[DFT (r2SCAN)] Y5Si6 (Cmmm, no. 65): compression modulus = 95 GPa
[r²SCANh] CaLaFeMoO6 (Pc, no. 7): E_f = -2.74 eV per atom
[DFT (r2SCAN)] LiZrCu4 (F-43m), (100) surface: surface energy per unit area = 1.49 J/m²
[r²SCAN+rVV10] thulium pentaphosphide (P21/m, no. 11): compression modulus = 75 GPa
[DFT (r2SCAN)] Ba7Sn(BO3)6 (R-3, no. 148): calculated density = 4.99 g/cm³, energy above the lowest-energy combination of other phases = -18 meV/atom, crystal binding energy relative to isolated atoms = 6.22 eV per atom
[hybrid DFT (HSE06)] RbAu(SeO4)2 (C2/m, no. 12): theoretical minimum vertical gap between the valence and conduction bands = 3.12 eV
[DFT (r2SCAN)] YMoN2 (P-1, no. 2): weighted surface energy of the Wulff shape = 1.245 J/m², fraction of the Wulff shape covered by the predominant {hkl} family = 38 %, ECS flatness = 1.12, elongation of the Wulff shape = 1.36, equilibrium morphology sphericity = 0.82, E_f of a 5 nm nanoparticle = -1.038 eV per atom
[DFT (r2SCAN)] HfMoC2 (R3m, no. 160), neutral C vacancy, C-rich limit: E_form = 2.14 eV
[r²SCAN+U] Cu8Al15SiO32 (C2/m, no. 12) (remark: the magnetic order is undecided): maximum magnetic moment on an individual atom = 0.67 Bohr magnetons, magnetic polarization J = 0.16 T, modulus of the electron spin polarization P(EF) = 100 %, E(lowest non-FM order) − E(FM) = 3 meV per magnetic atom
[r²SCAN+rVV10] Hf2Al3 (Fdd2): calculated density = 8.15 g/cm³, energy above the lowest-energy combination of other phases = 22 meV/atom, crystal binding energy relative to isolated atoms = 5.40 eV per atom, density of states at the Fermi level = 0.44 per eV per atom; vs experiment: density 8.036 g/cm³ (X-ray)
[DD-r²SCANH with spin-orbit coupling] CuGa5S8 (F-43m, no. 216): theoretical Eg = 1.39 eV; vs experiment: CuGa5S8 (amorphous): band gap 2.0 eV (film, spray pyrolysis)
[DFT (r2SCAN)] Ge3P4 (P-43m, no. 215): E_f = 0.02 eV per atom
[DFT (PBEsol)] Heusler CuAuZn2 (Fm-3m): V/N = 13.9 Å3/atom; vs experiment: volume 14.26 Å³/atom (diffraction)
[r²SCAN+rVV10] (110) PrPtBi surface (F-43m, no. 216): electron work function = 3.52 eV
[DD-r²SCANH with spin-orbit coupling] CdSc2S4 (Fd-3m, no. 227): offset of the lowest direct gap above the band gap computed with DD-r²SCANH = 0.00 eV
[hybrid DFT (HSE06)] MgHf2O5 (Cmcm, no. 63): minimum vertical separation between the two lowest conduction bands near the CBM (HSE06, up to 5 eV) = 0.37 eV
[DFT (r2SCAN)] (201) Hf5Te surface (C2/m, no. 12): electron work function = 3.42 eV
[r²SCAN+rVV10] CaPr2Te4 (I-42d): E_f = -1.77 eV per atom
[DFT (r2SCAN)] Cu8Ga7RuO16 (P1, no. 1): net spin moment = 0.09 μ_B/atom
[DD-RSH-CAM with spin-orbit coupling] Mg2ScSbO6 (R3, no. 146): theoretical Eg = 7.32 eV
[HSE06+D3] stannite Ag2CdGeSe4: net spin moment = 0.00 μ_B/atom
[DFT (r2SCAN)] Nb5W3 (R3m): net spin moment = 0.00 μ_B/atom
[HSE06+D3] TaMo7F48 (Immm): E_f = -2.46 eV per atom
[DD-r²SCANH with spin-orbit coupling] BaYCuS3 (Cmcm): offset of the lowest direct gap above the band gap computed with DD-r²SCANH = 0.23 eV
[rev-vdW-DF2] Ga8ZrGe3Br32 (C2/m): calculated density = 4.01 g/cm³, energy above the lowest-energy combination of other phases = 49 meV/atom
[DFT (r2SCAN)] Sc3FeGe3 (C2/m, no. 12): E_f = -0.74 eV per atom
[r²SCANh] Ag7Zn16InB8O32 (I-42m): V/N = 10.4 Å3/atom
[r²SCAN+U] WP2O7 (Pa-3, no. 205): maximum magnetic moment on an individual atom = 0.96 Bohr magnetons, magnetic polarization J = 0.00 T, E(lowest non-FM order) − E(FM) = -1 meV per magnetic atom
[a search for surface states (r²SCAN+rVV10)] CdIn2GeN4 (I-42m) (remark: may differ on a face or cut of like energy): theoretical in-gap extent of unoccupied surface states below the bulk CBM = 0.00 eV, theoretical extension of filled surface states into the gap from the valence band edge = 0.15 eV, theoretical energy range of the band gap covered by surface states = 0.15 eV
[r²SCAN+rVV10] LiVP4O12·6H2O (P-1, no. 2): V/N = 10.4 Å3/atom
[DFT (r2SCAN)] Be35CoSe36 (P1, no. 1): calculated density = 4.07 g/cm³, energy above the lowest-energy combination of other phases = 98 meV/atom, crystal binding energy relative to isolated atoms = 4.00 eV per atom
[an optimally tuned hybrid (PBE-based, with a spin-orbit correction)] disodium molybdate (Fd-3m, no. 227): offset of the lowest direct gap above the band gap, calculated with the optimally tuned hybrid = 0.02 eV